Simulation summary

With PBEsol, we obtain for trigonal magnesium lead nitride MgPbN₂ [P3m1] (12 GPa) a lattice constant a of 3.417 Å, a lattice constant c of 5.506 Å, a density of 7.740 g/cm³, a mean distance to the nearest neighbour of 2.044 Å and a mean distance from the Pb site to its 4 nearest neighbours of 2.144 Å.
With PBE+U, we obtain for rhombohedral calcium gadolinium nickel oxide Ca₃GdNiO₆ [R3̄c] a lattice constant a of 9.363 Å and a lattice constant c of 11.19 Å.
With PBEsol, we obtain for monoclinic In₃GaPAs₃ [Pm] (biaxially strained by +1.2% in the (100) plane) a lattice constant a of 5.855 Å, a lattice constant b of 4.240 Å, a lattice constant c of 16.98 Å, a density of 5.279 g/cm³, a mean distance to the nearest neighbour of 2.525 Å and a shortest distance from In to its first shell of neighbours of 2.543 Å.
With PBEsol, we obtain for tetragonal Ba₂MgCl₄I₂ [I4/mmm] a lattice constant a of 7.937 Å, a lattice constant c of 10.35 Å, a density of 3.538 g/cm³, a mean distance to the nearest neighbour of 2.671 Å, a shortest distance from Mg to its first shell of neighbours of 2.399 Å and a longest distance from Mg to its first shell of neighbours of 2.399 Å.
With r2SCAN, we obtain for RbCdSb [P4/nmm] (+2.4% biaxial strain in the (001) plane) a lattice constant a of 5.050 Å, a lattice constant c of 8.357 Å, a density of 4.982 g/cm³, a mean distance to the nearest neighbour of 3.259 Å, a shortest distance from Cd to its first shell of neighbours of 3.007 Å and a longest distance from Cd to its first shell of neighbours of 3.007 Å. Measurements on unstrained RbCdSb (P4/nmm) find a = 4.823 Å (single crystal, 100 K, single-crystal X-ray diffraction).
With LDA, we obtain for trigonal Cd₃S₂Te [P3m1] (biaxially strained by -2% in the (0001) plane) a lattice constant a of 4.143 Å, a lattice constant c of 10.60 Å, a density of 5.574 g/cm³, a mean distance to the nearest neighbour of 2.530 Å, a shortest distance from Te to its first shell of neighbours of 2.707 Å and a longest distance from Te to its first shell of neighbours of 2.766 Å.
Calculations on tetragonal lead calcium tin oxide PbCaSn₂O₆ [P4/mmm] (8 GPa) with PBEsol yield a lattice constant a of 3.986 Å, a lattice constant c of 7.974 Å, a density of 7.613 g/cm³, a mean distance to the nearest neighbour of 2.150 Å and a mean distance from the Sn site to its 6 nearest neighbours of 1.994 Å.
With r2SCAN, we obtain for trigonal titanium niobium nitride Ti₅NbN₆ [P3̄m1] a lattice constant a of 3.009 Å, a lattice constant c of 14.88 Å, a density of 5.922 g/cm³, a mean distance to the nearest neighbour of 2.124 Å, a shortest distance from Ti to its first shell of neighbours of 2.104 Å and a longest distance from Ti to its first shell of neighbours of 2.128 Å.
With PBEsol, we obtain for orthorhombic cobalt vanadium arsenide CoVAs₂ [Pmn2₁] a lattice constant a of 3.395 Å, a lattice constant b of 5.470 Å, a lattice constant c of 6.083 Å, a density of 7.635 g/cm³ and a mean distance to the nearest neighbour of 2.390 Å.
Calculations on rhombohedral iron cobalt indium silicide Fe₂Co₄InSi [R3̄m] (biaxially strained by +3% in the (0001) plane) with PBE yield a lattice constant a of 4.205 Å, a lattice constant c of 19.96 Å, a density of 7.993 g/cm³, a mean distance to the nearest neighbour of 2.376 Å, a shortest distance from Fe to its first shell of neighbours of 2.357 Å and a longest distance from Fe to its first shell of neighbours of 2.949 Å.
Calculations on rhombohedral zirconium titanium niobium nitride ZrTiNb₂N₄ [R3m] (biaxially strained by +2% in the (0001) plane) with r2SCAN yield a lattice constant a of 3.188 Å, a lattice constant c of 30.00 Å, a density of 7.187 g/cm³, a mean distance to the nearest neighbour of 2.206 Å, a shortest distance from Zr to its first shell of neighbours of 2.253 Å and a longest distance from Zr to its first shell of neighbours of 2.274 Å.
With LDA, we obtain for hexagonal indium gallium aluminum oxide In₂GaAlO₆ [P6̄m2] (2 GPa) a lattice constant a of 3.249 Å, a lattice constant c of 11.82 Å, a density of 6.489 g/cm³, a mean distance to the nearest neighbour of 1.937 Å, a shortest distance from Ga to its first shell of neighbours of 1.876 Å and a longest distance from Ga to its first shell of neighbours of 1.943 Å.
Calculations on trigonal tungsten molybdenum nitride WMoN₂ [P3m1] with PBE yield a lattice constant a of 5.738 Å, a lattice constant c of 5.727 Å, a density of 12.52 g/cm³, a mean distance to the nearest neighbour of 2.163 Å, a shortest distance from N to its first shell of neighbours of 2.143 Å and a longest distance from N to its first shell of neighbours of 2.240 Å.
Calculations on TaW2Si6 [C2/m] with r2SCAN yield a lattice constant a of 8.545 Å, a lattice constant b of 3.223 Å, a lattice constant c of 9.710 Å, a density of 9.619 g/cm³, a mean distance to the nearest neighbour of 2.623 Å and a β of the conventional cell of 112.2 °.
Calculations on orthorhombic intermetallic TaRuIrCo [Pmmm] with PBE yield a lattice constant a of 3.798 Å, a lattice constant b of 3.821 Å, a lattice constant c of 3.871 Å, a density of 15.76 g/cm³, a mean distance to the nearest neighbour of 2.694 Å and a shortest distance from Co to its first shell of neighbours of 2.694 Å.
With PBEsol, we obtain for monoclinic Te₂GeO₆ [P2₁/c] (+2% strain applied along the [001] axis) a lattice constant a of 5.251 Å, a lattice constant b of 6.763 Å, a lattice constant c of 9.092 Å, a density of 5.288 g/cm³, a mean distance to the nearest neighbour of 1.900 Å and a shortest distance from Ge to its first shell of neighbours of 1.894 Å.
With rVV10, we obtain for orthorhombic SnGeS₂ [Pmn2₁] a lattice constant a of 3.896 Å, a lattice constant b of 11.11 Å, a lattice constant c of 4.446 Å, a density of 4.409 g/cm³, a mean distance to the nearest neighbour of 2.577 Å and a shortest distance from S to its first shell of neighbours of 2.477 Å.
Calculations on 2H-copper indium oxide [P6₃/mmc] with PBE yield a lattice constant a of 3.360 Å, a lattice constant c of 11.64 Å, a density of 6.138 g/cm³, a mean distance to the nearest neighbour of 1.938 Å, a shortest distance from In to its first shell of neighbours of 2.213 Å and a longest distance from In to its first shell of neighbours of 2.213 Å.
Calculations on orthorhombic intermetallic La₁₁Fe₄In₉ [Cmmm] with PBE yield a lattice constant a of 15.12 Å, a lattice constant b of 22.52 Å and a lattice constant c of 3.884 Å.
With PBE, we obtain for orthorhombic gallium aluminum antimonide GaAl₂Sb₃ [Imm2] (-2% strain applied along the [010] axis) a lattice constant a of 4.412 Å, a lattice constant b of 12.95 Å, a lattice constant c of 6.272 Å, a density of 4.533 g/cm³, a mean distance to the nearest neighbour of 2.678 Å and a shortest distance from Ga to its first shell of neighbours of 2.675 Å.
With r2SCAN, we obtain for trigonal titanium telluride Ti₂Te₃ [P3̄1c] (-1.6% strain applied along the [0001] axis) a lattice constant a of 6.827 Å, a lattice constant c of 12.47 Å, a density of 6.313 g/cm³, a mean distance to the nearest neighbour of 2.778 Å, a shortest distance from Ti to its first shell of neighbours of 2.775 Å and a longest distance from Ti to its first shell of neighbours of 2.998 Å.
Calculations on tetragonal lead zinc fluoride Pb₂ZnF₆ [I4/mmm] (2.5 GPa) with rVV10 yield a lattice constant a of 4.000 Å, a lattice constant c of 15.50 Å, a density of 7.955 g/cm³, a mean distance to the nearest neighbour of 2.223 Å, a shortest distance from Zn to its first shell of neighbours of 2.000 Å and a longest distance from Zn to its first shell of neighbours of 2.010 Å.
With r2SCAN, we obtain for TiHf2NbC4 [C2/m] (-1.6% biaxial strain in the (100) plane) a lattice constant a of 10.70 Å, a lattice constant b of 3.149 Å, a lattice constant c of 5.449 Å, a density of 10.02 g/cm³, a mean distance to the nearest neighbour of 2.221 Å and a shortest distance from Hf to its first shell of neighbours of 2.260 Å.
With r2SCAN, we obtain for orthorhombic SiSn [Pmm2] a lattice constant a of 4.223 Å, a lattice constant b of 8.492 Å, a lattice constant c of 5.994 Å, a density of 4.536 g/cm³ and a mean distance to the nearest neighbour of 2.528 Å.